Ga2O3 in P6_3/mmc, no. 194 by r2SCAN → net magnetic moment μ 0.00 μB per atom
CaSr4BaO6 in Pmmm, no. 47 by a calculation of effective masses (r2SCAN on HSE06's structure, without spin-orbit coupling) → lowest hole effective mass in any crystal direction 0.31 mₑ, splitting between the top two valence bands at the VBM 0.36 eV, smallest splitting between the lowest and next conduction bands near the conduction band minimum 0.06 eV, smallest separation ΔE_min to the next band for near-edge hole states 0.27 eV
ScLaS3 in Pnma, no. 62 by r2SCAN+rVV10 → net magnetic moment μ 0.00 μB per atom
TlHCO2 in C2/c, no. 15 by r2SCAN (remark: without LO-TO splitting) → highest phonon wavenumber at q = 0 (without LO–TO splitting) 2858 cm-1
ThBiN in P4/nmm, no. 129, wavelength: 1064, thickness: 10 by r2SCAN, for the best-conducting or the mean polarisation → lowest plasmon energy (best-conducting or mean polarization) 14.13 eV
Hg3K2Se4 in Ibam, no. 72 by r2SCAN+rVV10 → crystallographic density Dx 6.34 g/cc, E_hull (compound itself excluded from the hull) 10 meV atom⁻¹, cohesive energy per atom 2.34 eV per atom; vs observed: Hg3K2Se4 (orthorhombic, Pbcn): density = 6.42 g/cm³ (153 K, X-ray density, X-ray diffraction)
Pr6O7Se2 in P31m, no. 157 by r2SCAN → formation energy from the elements -3.30 eV per atom
LiF in P4_2/mnm, no. 136, compare: structure by RPBE → volume V from the Hammer–Hansen–Nørskov functional (RPBE) 11.53 Å^3/atom, RPBE formation energy -2.870 eV per atom; vs observed: LiF (Fm-3m): volume = 8.17 Å³/atom (diffraction); LiF (rock-salt, Fm-3m): formation enthalpy = -611.9 kJ/mol (298 K)
HgAg2I4 in P2_1, no. 4 by r2SCAN → crystallographic density Dx 5.72 g/cc, E_hull (compound itself excluded from the hull) 15 meV atom⁻¹, cohesive energy per atom 1.93 eV per atom; vs observed: HgAg2I4 (α (tetragonal)): density = 6.02 g/cm³
TaO2(OCN) in Pc by rev-vdW-DF2 → computed direct gap Eg^dir 2.34 eV
PtPdTe4 in P2/m, no. 10 by r2SCAN+rVV10 → crystallographic density Dx 9.10 g/cc, E_hull (compound itself excluded from the hull) 1 meV atom⁻¹, cohesive energy per atom 3.82 eV per atom, density of states at the Fermi level 0.46 per eV per atom
GaSbO4 in P2/c by HSE06 → computed direct gap Eg^dir 3.45 eV, crystallographic density Dx 6.72 g/cc, E_hull (compound itself excluded from the hull) 19 meV atom⁻¹; vs observed: GaSbO4 (tetragonal, P42/mnm): density = 6.57 g/cm³
Ga2TeS2 in Cc by r2SCAN+rVV10 → formation energy from the elements -0.63 eV per atom
zincblende AgI by HSE06 → computed direct gap Eg^dir 2.50 eV, bandgap calculated with spin–orbit coupling (SOC) 2.23 eV; vs observed: band gap = 2.82 eV (sphalerite, 300 K, direct)
Y2Na3SbO4 in P-3m1, no. 164 by r2SCAN → computed electronic band gap 0.00 eV
SiHCl in Pnma by r2SCAN+rVV10 → net magnetic moment μ 0.00 μB per atom